We ran PBEsol+DMFT on Co2PtNi3 (Amm2, No. 38) and found that its calculated Eg is 0.00 eV.

When a (010) slab of BiInSe3 (Pnma, No. 62) (8.2 Å film) is calculated with r2SCAN meta-GGA, the calculated Eg is 1.71 eV. In experiments on BiInSe3 (alloy, R-3m), the band gap is 0.85 eV (film, optical).

When Mg2Pd4Pt2B (I4/mmm) is calculated with HSE06 hybrid DFT, the calculated Eg is 0.00 eV.

We ran HISS on MgPt3 (Pm-3m) and found that its calculated Eg is 0.00 eV.

We ran DFT-LDA on a 2D form of BiSbSe2Te (R3m, No. 160) (1 layer) and found that its calculated Eg is 0.77 eV. In the lab, bulk BiSbSe2Te (phase not stated) shows a band gap of 0.3 eV (single crystal, approximate, bulk gap of topological insulator).

When BaAgF6 (C2/m, No. 12) is calculated with r2SCAN meta-GGA, the calculated Eg is 0.00 eV.

We ran HSE06 hybrid DFT on the (001) surface of Fe5Co6Al (Immm) (6.0 Å film) and found that its calculated Eg is 0.00 eV.

When a film, in (110) orientation, of RuIr8 (about 12 Å thick ({100} on the underlying cubic axes), with Au for the outermost Ir) is calculated with HISS, the calculated Eg is 0.00 eV.

When CaMgAu4In2 (C2/m, No. 12) is calculated with r2SCAN meta-GGA, the calculated Eg is 0.00 eV.

When CaMgS2O8 (P-3m1, No. 164) is calculated with HSE06 hybrid DFT, the calculated Eg is 7.87 eV.

We ran HSE06 hybrid DFT on a (100) slab of Ba6Mg2In (Fmmm, No. 69) (9.1 Å film) and found that its calculated Eg is 0.00 eV.

We ran HSE06 hybrid DFT on Ag7InSn2 (C2/m, No. 12) and found that its calculated Eg is 0.00 eV.

When a (100) slab of V7W2Mo2 (C2/m, No. 12) (5.4 Å film) is calculated with HSE06 hybrid DFT, the calculated Eg is 0.00 eV.

We ran r2SCAN+D3(BJ) on Ti2SbTe2 (R-3m, No. 166) and found that its calculated Eg is 0.00 eV.

We ran HSE06 hybrid DFT on a (11-20) slab of Ti3TaIn2C2 (P3m1, No. 156) (7.8 Å film) and found that its calculated Eg is 0.00 eV.

When a (110) slab of Sc4PtIn3 (P4/mmm, No. 123) (11.4 Å film) is calculated with HSE06 hybrid DFT, the calculated Eg is 0.00 eV.

We ran LAK on Ta2Ti (P63/mmc) and found that its calculated Eg is 0.00 eV.

When a 2D form of CuC2NH2Br (P-1, No. 2) (2 layers) is calculated with r2SCAN+D3(BJ), the calculated Eg is 0.96 eV.

When the (110) surface of Ta2SnO6 (C2/m) (14.1 Å film) is calculated with DFT-LDA (remark: doubtful: the cells may differ in a second way, such as a distortion that only some of them made, so their differences needn't come from the stated change), the calculated Eg is 2.52 eV.

When a film, in (100) orientation, of BaZrN2 (about 10 Å thick, with Pb for the outermost Ba) is calculated with sX-LDA, the calculated Eg is 1.86 eV.

When MnS5F (P1) is calculated with HSE06 hybrid DFT, the calculated Eg is 0.00 eV.

When the (110) surface of TiNi2Ga (P4/mmm) (4.3 Å film) is calculated with r2SCAN meta-GGA, the calculated Eg is 0.00 eV.

When the (10-10) surface of Mo2CoNi2Si4 (P-3m1) (9.8 Å film) is calculated with HSEsol, the calculated Eg is 0.00 eV.

When wurtzstannite Cu2HgGeS4 is calculated with r2SCAN0, the calculated Eg is 2.08 eV. Measurements on Cu2HgGeS4 (Pmn21) find a band gap of 1.6 eV (high-temperature orthorhombic).